Calculated properties

Ga3In2P2As3 (Imm2, no. 44) by PBEsol → formation energy from the elements -0.3 eV/atom
karrooite (MgTi2O5) (Cmcm) by LDA (remark: doubtful: it includes the strain energy of another functional's geometry) → formation energy from the elements -3.3 eV/atom; vs lab value: formation enthalpy -2509 kJ/mol (298 K, NIST-JANAF thermochemical tables)
AgSe (F-43m, no. 216) by PBEsol (remark: doubtful: it includes the strain energy of another functional's geometry) → formation energy from the elements 0.1 eV/atom
CrTaTe4 (Pmn21), sheet, 1 layer by rev-vdW-DF2 → formation energy from the elements -0.1 eV/atom
FeRuZr2Se2 (R3m, no. 160) by PBE → formation energy from the elements -0.6 eV/atom
TaTiN2 (P-3m1, no. 164) by PET-OMat-S (machine-learned potential) → formation energy from the elements -1.2 eV/atom
CsMgCl3 (R-3m) by PBEsol → formation energy from the elements -2.0 eV/atom
BiThSe (P4/nmm, no. 129) by r2SCAN → formation energy from the elements -1.3 eV/atom
Nb2Ta2Sr5O15 (P-3m1, no. 164) by PBEsol → formation energy from the elements -3.1 eV/atom
Ga2InB3N3P3 (P31m, no. 157) by r2SCAN → formation energy from the elements -0.4 eV/atom
Si4GeC (Pm, no. 6) by WC (remark: doubtful: it includes the strain energy of another functional's geometry) → formation energy from the elements 0.4 eV/atom
La3Sc2GaTe9 (P31m) by PET-MAD-S 1.6 (machine-learned potential) (remark: doubtful: it includes the strain energy of another functional's geometry) → formation energy from the elements -1.3 eV/atom
TiHfSr2O6 (Fm-3m, no. 225) by PBE → formation energy from the elements -3.3 eV/atom
PdTa2Se6 (C2/m, no. 12), sheet, 1 ML by rev-vdW-DF2 → formation energy from the elements -0.6 eV/atom
Ag3V (Pm-3m, no. 221) by PBE → formation energy from the elements 0.3 eV/atom
TiZrBa2O6 (Fm-3m, no. 225) by PBEsol → formation energy from the elements -3.3 eV/atom
Li2Ag2Sn2SbAs3 (Fmm2) by PBE+D3 → formation energy from the elements -0.2 eV/atom
Hg6ScZr (P-6m2, no. 187) by MACE-MPA-0 (machine-learned potential) → formation energy from the elements -0.1 eV/atom
Ti2CTe2 (I4/mmm), sheet, 1 layer by r²SCAN+rVV10 → formation energy from the elements -0.5 eV/atom
NiPtGeSi (Pmn2_1, no. 31) by r2SCAN → formation energy from the elements -0.5 eV/atom
CuAgNa2I4 (P-42m, no. 111) by PET-MAD-S 1.6 (machine-learned potential) → formation energy from the elements -0.9 eV/atom
In4TeSe2S (P3m1, no. 156) by MACE-MPA-0+D3(BJ) (machine-learned potential) → formation energy from the elements -0.4 eV/atom
Ga6TaY (I4mm, no. 107) by PET-MAD-S 1.6 (machine-learned potential) (remark: doubtful: it relaxed to a cell whose proportions differ from the given one's by over 8%) → formation energy from the elements -0.3 eV/atom
GaIn3TeSe3 (Cm, no. 8) by LDA (remark: doubtful: it includes the strain energy of another functional's geometry) → formation energy from the elements -0.4 eV/atom
IrTiSi2 (Pmn2_1, no. 31) by PBE (remark: doubtful: it includes the strain energy of another functional's geometry) → formation energy from the elements -0.6 eV/atom
theta-TaN (P-6m2, no. 187) by LDA (remark: doubtful: it includes the strain energy of another functional's geometry) → formation energy from the elements -1.6 eV/atom; vs lab value: TaN (phase not stated): formation enthalpy -58.2 kcal/mol (298 K)
HfTiS2Se2 (P2/m), sheet, 1 layer by rVV10 → formation energy from the elements -1.3 eV/atom
2H-CuInO2 (P63/mmc) by LDA → formation energy from the elements -1.4 eV/atom
Zn4Se3O (Amm2, no. 38) by PBE → formation energy from the elements -0.7 eV/atom
CuBaO2 (Cmcm, no. 63) by r2SCAN → formation energy from the elements -1.9 eV/atom
Hf3S3TeSe2 (C2/m, no. 12) by PET-OMAD-S (machine-learned potential) (remark: doubtful: it includes the strain energy of another functional's geometry) → formation energy from the elements -1.4 eV/atom
MoTa3S8, sheet by revPBE (remark: doubtful: it includes the strain energy of another functional's geometry) → formation energy from the elements -0.9 eV/atom